Formula	Symmetry	System	Theory	Remark	Result	experiment
cubic SrPbO3	Pm-3m	-	MACE-MPA-0 (machine-learned potential)	-	frequency of the lowest Γ-point optical mode (negative values denote imaginary frequencies) -90.65 1/cm	-
TaV2Si6	C222	+3% biaxial strain in the (001) plane, other dimensions held	GGA-PBEsol	-	calculated energy gap 0.0 eV	-
tetragonal Ti2Co4AlCu	P4/mmm	at p = 10 GPa	HSE06 hybrid DFT	-	mean atomic volume 11 A^3/atom	-
orthorhombic C13H9NSe	P2_12_12_1	at p = 4 GPa	MACE-MPA-0+D3(BJ) (machine-learned potential)	-	mean atomic volume 9 A^3/atom	C13H9NSe (P212121) at ambient pressure: volume = 10.91 Å³/atom (163 K, diffraction)
orthorhombic Mo3Rh4Ni	Cmm2	-	HSE06 hybrid DFT	-	DOS within ~0.2 eV of EF 0.689 states/eV per atom	-
orthorhombic BaAg2ZnSn	Imm2	-	rev-vdW-DF2	-	calculated energy gap 0.0 eV	-
monoclinic ordered AuIn0.5Ga0.5SeTe	C2	-	r2SCAN meta-GGA	without LO-TO splitting	highest Γ-point phonon frequency 234 1/cm	-
orthorhombic LiCN	Pnma	-	HSE06+BSE	-	lowest direct exciton binding energy 3.450 eV; lowest dipole-allowed exciton energy 3.956 eV; refractive index at 589 nm including excitonic effects 1.516	-
HfTaSTe3	P3m1	-	r2SCAN+D3(BJ)	-	formation energy from the elements -0.8 eV/atom	-
orthorhombic CaFeOS	Cmc2_1	-	PBEsol+DMFT	-	long-time d-shell moment in the paramagnet (maximum over sites) 3.755 μB; largest instantaneous d-electron local moment 3.790 μB	-
trigonal Ta2TiSi2C5	P3m1	at p = 15 GPa	HSE06 hybrid DFT	-	DOS within ~0.2 eV of EF 0.218 states/eV per atom	-
rhombohedral Ba2TlNbO6	R-3	+0.8% [0001] uniaxial strain	HSE06 hybrid DFT	doubtful	hole effective mass (harmonic mean over directions) 0.674 m_0	-
Hf6PtSn	P-3	-	MS2	-	DOS within ~0.4 eV of EF 0.846 states/eV per atom	-
rhombohedral Cr3Fe3Ge2	R32	-	GGA-PBEsol	-	formation energy from the elements 0.0 eV/atom	-
ZrSnS3Se	Cm	-	SCAN+rVV10	doubtful: it includes the strain energy of another functional's geometry	formation energy from the elements -1.1 eV/atom	-
rhombohedral ScPdCu3Ni	R3m	ε_biax = +1.5% in the (0001) plane, all other strains zero	GGA-PBEsol	-	DOS within ~0.2 eV of EF 0.453 states/eV per atom; elastic strain energy 6.196 meV/atom; average in-plane normal stress (+ tensile, − compressive) 5.091 GPa	-